Calculated properties

PET-OMat-S (machine-learned potential) gives Ir4Ni5Pt (Amm2) a shear modulus (Hill average) of 109.8 GPa, a Young's modulus (Hill average) of 287.1 GPa, a Poisson's ratio (Hill average) of 0.307, a longitudinal speed of sound in a polycrystal of 4.931 km/s, a transverse speed of sound in a polycrystal of 2.601 km/s and an elastic Debye temperature of 369.5 K.
DFT (r2SCAN) gives cubic spinel CoFe₂O₄ (at a pressure of 6 GPa) a volume of 10.4 Å³/atom.
r2SCAN-L predicts that NiAl (P2₁3) (remark: doubtful: it includes the strain energy of another functional's geometry) has an energy relative to the CsCl type structure of 28.03 meV/atom.
LAK gives MgHfRh₄Zn₂ (P4/mmm) a density of states within about 0.2 eV of the Fermi level of 0.313 states/eV per atom.
DFT (PBEsol) predicts that TiMnSb (P4/nmm) (remark: without LO-TO splitting) has a top optical phonon of 309 cm-1.
DFT (LDA) gives C₂₄H₁₂Cl₆ (P1̄) a mean electron mass of 2.06 m_e.
When unstrained BiO2 (C2/c) is measured, the optical gap is 2.0 eV (at an unstated temperature). DFT (PBEsol) predicts that BiO2 (C2/c) (+3% biaxial strain in the (100) plane, other dimensions held) has a theoretical band gap of 0.99 eV.
DFT (LDA) predicts that Ba₂SrMoO₆ (Fm3̄m) has a shear modulus (Hill average) of 44.14 GPa, a Young's modulus (Hill average) of 118.5 GPa, an elastic constant C11 of 260.5 GPa, an elastic constant C12 of 57.57 GPa and an elastic constant C44 of 23.32 GPa.
DFT (PBEsol) gives BiAlO₃ (R3̄c) a theoretical band gap of 2.47 eV.
PET-OMat-S (machine-learned potential) predicts that Ba₂AsH (P4/nmm) has a volume of 29.6 Å³/atom.
DFT (r2SCAN) gives FeB₂ (R3̄m) a density of states within about 0.2 eV of the Fermi level of 0.554 states/eV per atom.
PET-MAD-S 1.6+D3(BJ) (machine-learned potential) gives Sr₂MgI₆ (C2/m) an energy of formation of -1.94 eV/atom.
DFT (r2SCAN) predicts that Rb₃KIn₄As₄H₄ (R3m) has an energy of formation of -0.45 eV/atom.
DFT (r2SCAN) predicts that CaTiSeO₆ (P312) has an energy of formation of -2.25 eV/atom.
DFT (r2SCAN) gives TaW₄Cr₄ (I4/mmm) a volume of 14.2 Å³/atom.
DFT (PBEsol) predicts that Ta₄MnRu (Pmmn) has a volume of 15.7 Å³/atom.
DFT (PBEsol) predicts that Ti2PtNiCu2Al2 (P-4m2) has an elastic constant C33 of 202.6 GPa, an elastic constant C44 of 105.5 GPa, a Poisson's ratio (Hill average) of 0.354, a longitudinal speed of sound in a polycrystal of 5.484 km/s, a transverse speed of sound in a polycrystal of 2.609 km/s and an elastic Debye temperature of 367.5 K.
DFT (PBEsol) gives Tl₃TeO₃F₃ (R3) a volume of 19.0 Å³/atom.
ωB97X predicts that TlBiSTe (R3m) (constrained to the KBiSTe lattice) has a theoretical band gap of 4.71 eV.
DFT (PBEsol) predicts that MgWS4 (P2/c) has an energy of formation of -0.65 eV/atom.
As measured, PuSe (Fm-3m) has a volume of 24.05 Å³/atom (diffraction). SevenNet-l3i5 (machine-learned potential) gives CsCl-type PuSe a volume of 23.9 Å³/atom.
WC gives MgGa2SnN4 (Pmm2) a theoretical smallest direct gap of 0.421 eV.
DFT (PBEsol) gives Cd2PtO4 (Cmmm) (remark: doubtful: the gap is so narrow that the bands may be inverted) a hole mass (harmonic mean over directions) of 0.999 m_e.
DFT (PBEsol) predicts that CaCdNb₄O₁₂ (C2/m) (-0.5% [010] uniaxial strain) (remark: doubtful) has a hole mass (harmonic mean over directions) of 1.338 m_e.
r2SCAN+D3(BJ) gives C18H8B2N4O4 (P-1) (at 3 GPa) (remark: without LO-TO splitting) a top optical phonon of 3301 cm-1.
OFR2 gives Zr3TaSe8 (C2/m) (remark: doubtful: it includes the strain energy of another functional's geometry) an energy relative to the R-3m order of 0.073 meV/atom.
DFT (r2SCAN) predicts that PbOsF₆ (R3̄m) has a volume of 13.7 Å³/atom.
MS-B86bl gives Sb₂O₃ (P6₃mc) (at a pressure of 12 GPa) a mean electron mass of 0.29 m_e.
PBEsol+DMFT predicts that YMn2B6 (Immm) has a largest lasting moment of a d shell in the paramagnet of 0.677 μB, a largest instantaneous moment of a d shell of 1.998 μB and a mass enhancement of the quasiparticles of 1.831.
PET-OMat-S (machine-learned potential) gives Hf2Co2Cu (P4/mbm) (on the lattice of Hf2Co2Au) an elastic constant C44 of 57.63 GPa, a Poisson's ratio (Hill average) of 0.363, a longitudinal speed of sound in a polycrystal of 3.886 km/s, a transverse speed of sound in a polycrystal of 1.803 km/s and an elastic Debye temperature of 240.3 K.
DFT (r2SCAN) predicts that cinnabar CdTe (P3₁21) ([112̄0]–[0001] shear strain: +2.4%) has a median energy of the optical transitions of 3.678 eV, an energy relative to the unstrained cell of 1.091 meV/atom and a shear stress of 0.470 GPa.
hybrid DFT (HSE06) predicts that In2SnGeGa2Se6 (Amm2) (+2.25% biaxial strain in the (001) plane, other dimensions held) has a theoretical band gap of 0.00 eV.